Calculated properties

| crystal | space group | case | functional | remark | result | expt. |
|---|---|---|---|---|---|---|
| Cu₂PtNiAl₄ | Imma, no. 74 | - | MACE-MPA-0 (machine-learned potential) | - | polycrystalline shear modulus in the Voigt-Reuss-Hill approximation 34.19 GPa; E_VRH 95.24 GPa; maximum zone-centre vibrational frequency of the computational cell 358.6 cm^-1; total-energy difference E − E(ordered P4/mmm) -1.189 meV atom⁻¹; Poisson's ratio from the Hill-averaged bulk and shear moduli 0.393; longitudinal acoustic velocity (polycrystalline average) 5.020 km/s | - |
| AuBi | Cmmm | on the lattice of AuIn | rSCAN | - | computed VBM–CBM gap 0.0 eV | - |
| Al₆Se₅S | P3m1, no. 156 | under an applied pressure of 1 GPa | TASK | - | hole conductivity effective mass (directional harmonic mean) 0.596 m_0 | - |
| CaTl₂Bi₂ | Cmcm, no. 63 | - | DFT-PBEsol | - | heat of formation -0.3 eV atom⁻¹ | - |
| PbSnMgTe₃ | Imm2, no. 44 | under biaxial strain of +3% in the (100) plane | vdW-DF2 | - | computed VBM–CBM gap 0.4 eV | - |
| IrRh₇ | Fm3̄m, no. 225 | - | DFT-HSE06 | - | computed VBM–CBM gap 0.0 eV | - |
| ordered Sn₀.₃₇₅Ge₀.₃₁₂₅Si₀.₃₁₂₅ | P3m1, no. 156 | - | MACE-MPA-0 (machine-learned potential) | - | V/N 26 Å³ per atom | - |
| ordered Hg₀.₅Cd₀.₅Se₀.₅Te₀.₅ | P4̄m2, no. 115 | Pmm2 ordered phase, 33% dissimilar pairs | DFT (LDA) | doubtful: it includes the strain energy of another functional's geometry | total-energy difference E − E(ordered P4̄m2) -0.047 meV atom⁻¹ | - |
| In₂BPAs₂ | Pm, no. 6 | - | WC | - | average DOS within approximately ±0.4 eV of the Fermi level 0.089 states/eV per atom | - |
| WRu2Ni3Al4 | P4mm | +1% uniaxial strain along [110] | MS0 | - | average DOS within approximately ±0.2 eV of the Fermi level 0.581 states/eV per atom | - |
| SrFeBi2O6 | R3 | +3% uniaxial strain along [0001], other dimensions held | MS1 | - | largest local magnetic moment (spin contribution) 4.050 μB | - |
| Al₈N₄AsP₃ | Cm, no. 8 | - | DFT-PBEsol | - | V/N 15 Å³ per atom | - |
| Ti₂Ru₆C | Fm3̄m, no. 225 | - | DFT (LDA) | - | average DOS within approximately ±0.2 eV of the Fermi level 0.938 states/eV per atom | - |
| PdAu₃Sb₆ | P3m1, no. 156 | - | PBEsol+DMFT | - | maximum PM-phase persistent d-shell moment 0.023 μB; largest instantaneous d-shell magnetic moment 0.712 μB; quasiparticle mass renormalisation 1.002 | - |
| Nb₂Rh₂GaBi | I4̄2d, no. 122 | - | MACE-MPA-0 (machine-learned potential) | - | elastic tensor component C44 65.40 GPa; Poisson's ratio from the Hill-averaged bulk and shear moduli 0.331; longitudinal acoustic velocity (polycrystalline average) 4.918 km/s; transverse elastic wave velocity in the polycrystal 2.473 km/s; Debye temperature derived from elastic moduli 305.9 K | - |
| SnGeTe3 | P-31m | -3% biaxial strain in the (0001) plane | r2SCAN+rVV10 | - | average DOS within approximately ±0.2 eV of the Fermi level 0.305 states/eV per atom; E(ε) − E(0) 14.47 meV atom⁻¹; mean in-plane normal stress in the tension-positive convention -2.506 GPa | - |
| VNi | P4/nmm, no. 129 | - | PET-OMat-S (machine-learned potential) | - | polycrystalline shear modulus in the Voigt-Reuss-Hill approximation 66.22 GPa; E_VRH 178.8 GPa; elastic tensor component C11 245.6 GPa; elastic tensor component C12 207.1 GPa; elastic tensor component C13 145.8 GPa; elastic tensor component C33 297.8 GPa | - |
| Mg₃LaZr₂ | P4/mmm, no. 123 | - | DFT-HSE06 | doubtful: it includes the strain energy of another functional's geometry | heat of formation 0.1 eV atom⁻¹ | - |
| Cd4Bi3SbO14 | C2/m | - | SevenNet-l3i5 (machine-learned potential) | - | bulk modulus B 117 GPa | - |
| CO₂ | Pnma, no. 62 | - | PET-MAD-S 1.6+D3(BJ) (machine-learned potential) | - | V/N 14 Å³ per atom | CO2 (Pa-3): volume 14.82 Å³/atom (150 K, diffraction) |
| CuIn₄MnSe₈ | R3m, no. 160 | - | DFT-HSE06 | - | heat of formation -0.6 eV atom⁻¹ | - |
| Ca4NiAg3 | Pmm2 | - | DFT-PBEsol | - | heat of formation -0.2 eV atom⁻¹ | - |
| hcp Rh | - | - | GFN1-xTB (tight binding) | - | V/N 14 Å³ per atom | Rh (Fm-3m): volume 13.75 Å³/atom (diffraction) |
| Co2Pt4Ni3 | C2/m | - | EAM (force field) | - | polycrystalline shear modulus in the Voigt-Reuss-Hill approximation 49.63 GPa; E_VRH 137.5 GPa; Poisson's ratio from the Hill-averaged bulk and shear moduli 0.385; longitudinal acoustic velocity (polycrystalline average) 4.095 km/s; transverse elastic wave velocity in the polycrystal 1.769 km/s; Debye temperature derived from elastic moduli 256.4 K | - |